Ge4Si (1 0 0) surface (C2/m), 17.4 Å film, hydrogen-capped by optB88-vdW -> valence band maximum below the vacuum level 4.24 eV
ZrO2 (zirconia), (010)-oriented film, about 10 Å thick, with Se for the outermost O by HSE06@PBE -> calculated E_gap 3.02 eV
Ga2AlP2Sb (P3m1), (11-20) surface, 6.1 Å film by HSE06 hybrid DFT -> calculated smallest valence-to-conduction band gap at the same k-point 0.890 eV
6H-cadmium iodide (P-3m1) by vdW-DF -> volume 40.9 Å³ per atom [lab value: CdI2 (P3m1): volume = 35.47 Å³/atom (diffraction)]